Calculated properties

Heusler AlNi2V
functional: DFT-HSE06
density of states within about 0.2 eV of the Fermi energy: 0.403 states/eV per atom
avg. Fermi velocity vF: 5.530 10⁵ m/s

Na3Ag3Sb2 (R-3m), -1% uniaxial strain along [0001]
functional: DFT-r2SCAN
calculated band gap Eg: 0.56 eV

trigonal Pb5S4Se2Sn (P-3m1)
functional: HISS
calculated band gap Eg: 0.70 eV

triclinic AlAuIn2O6 (P-1)
functional: DFT-PBEsol
elastic Debye temperature θD: 445.7 K

rhombohedral HfMo2Ti2 (R-3m)
functional: DFT-r2SCAN
density of states within about 0.2 eV of the Fermi energy: 1.074 states/eV per atom
directionally averaged bare plasma frequency: 3.779 eV
in-plane Drude plasma frequency: 3.305 eV
c-axis unscreened plasma energy: 4.582 eV
(ρλ)_avg over directions: 10.61 10⁻¹⁶ Ω m²
resistivity–mean free path product in the basal plane: 12.44 10⁻¹⁶ Ω m²

orthorhombic Cu2S3Si (Imm2), (010) biaxial strain, ε∥ = -2.25%, ε⊥ = 0
functional: DD-PBE0
calculated direct band gap: 1.270 eV
experiment: unstrained Cu2S3Si (Cc): band gap = 2.56 eV (powder)

trigonal Cu2InLaO4 (P-3m1)
functional: DFT-r2SCAN
remark: doubtful
direction-averaged hole mass mh (harmonic mean): 3.628 mₑ

rhombohedral H6PdPt (R-3), (10-10) plane strained biaxially by -0.8%
functional: DFT-r2SCAN
remark: without LO-TO splitting
maximum zone-center phonon frequency (no LO-TO splitting): 2067 1/cm